Simulation summary

monoclinic Cd$_{15}$Zn$_{16}$AlPTe$_{31}$ [Cm, no. 8] was studied in HSEsol, where its volume equals 30 Å³/atom. Sn2Nb2O7 [Pc] was studied in r2SCAN meta-GGA, where its volume equals 14 Å³/atom. TlTiS4 [P21/c] was studied in r2SCAN+rVV10, where its volume equals 24 Å³/atom. GeSb2Se4 [R3m] was studied in r2SCAN+rVV10, where its volume equals 26 Å³/atom. cubic TaCu$_{3}$Po$_{4}$ [P$\bar{4}$3m, no. 215] was studied in r2SCAN meta-GGA, where its volume equals 28 Å³/atom. Within r2SCAN meta-GGA, orthorhombic Pd-Zn compound PdZn$_{2}$ [Fddd, no. 70] is found to have a volume of 14 Å³/atom. tetragonal KSr$_{2}$Ni$_{5}$Ge$_{5}$ (potassium strontium nickel germanide) [P4/nmm, no. 129] was studied in r2SCAN+rVV10, where its volume equals 19 Å³/atom. orthorhombic Cs$_{8}$(N$_{3}$)$_{7}$(OH) [Pmm2, no. 25] was studied in r2SCAN meta-GGA, where its volume equals 22 Å³/atom. Within r2SCAN meta-GGA, trigonal Zr$_{8}$B$_{5}$AsN$_{4}$ [P$\bar{3}$m1, no. 164] is found to have a volume of 12 Å³/atom. Within r2SCAN meta-GGA, Ag2ZnSiS4 [Pc] is found to have a volume of 21 Å³/atom. Within r2SCAN+rVV10, Ta4TeS7 [P63mc] is found to have a volume of 21 Å³/atom. Within r2SCAN meta-GGA, tetragonal Pb$_{2}$ZrO$_{4}$ (lead zirconium oxide) [P4$_{2}$/mbc, no. 135] is found to have a volume of 18 Å³/atom. MgNiO2 [R-3m] was studied in r2SCAN+U, where its volume equals 9 Å³/atom. RhZr2Te6 [P-3m1] was studied in r2SCAN meta-GGA, where its volume equals 30 Å³/atom. tetragonal RbCuTe (rubidium copper telluride) [P4/nmm, no. 129] was studied in r2SCAN+rVV10, where its volume equals 29 Å³/atom. Within r2SCAN+rVV10, rhombohedral TlBi$_{2}$Te$_{4}$ (thallium bismuth telluride) [R$\bar{3}$m, no. 166] is found to have a volume of 34 Å³/atom. tetragonal Cr-Rh-Al compound Cr$_{46}$Rh$_{7}$Al$_{6}$ [I4/mmm, no. 139] was studied in r2SCAN meta-GGA, where its volume equals 13 Å³/atom. monoclinic YTiNbO$_{6}$ (yttrium titanium niobium oxide) [P2$_{1}$/c, no. 14] was studied in r2SCAN meta-GGA, where its volume equals 12 Å³/atom. Within rev-vdW-DF2, rhombohedral Cu$_{2}$Sc$_{5}$Te$_{8}$ (copper scandium telluride) [R$\bar{3}$m, no. 166] is found to have a volume of 27 Å³/atom. Within r2SCAN+U, monoclinic Sm$_{2}$AlCrO$_{6}$ (samarium aluminum chromium oxide) [P2$_{1}$/c, no. 14] is found to have a volume of 11 Å³/atom. Within r2SCAN+rVV10, hexagonal VAs (vanadium monoarsenide) [P6$_{3}$/mmc, no. 194] is found to have a volume of 16 Å³/atom. spinel Y$_{2}$CdSe$_{4}$ was studied in r2SCAN+rVV10, where its volume equals 28 Å³/atom. tetragonal PtCr$_{2}$O$_{6}$ (platinum chromium oxide) [P4$_{2}$/mnm, no. 136] was studied in r2SCAN meta-GGA, where its volume equals 10 Å³/atom. Within rev-vdW-DF2, GaSe [P-6m2] is found to have a volume of 25 Å³/atom. Measurements on GaSe (P-6m2) find a volume of 24.14 Å³/atom (diffraction).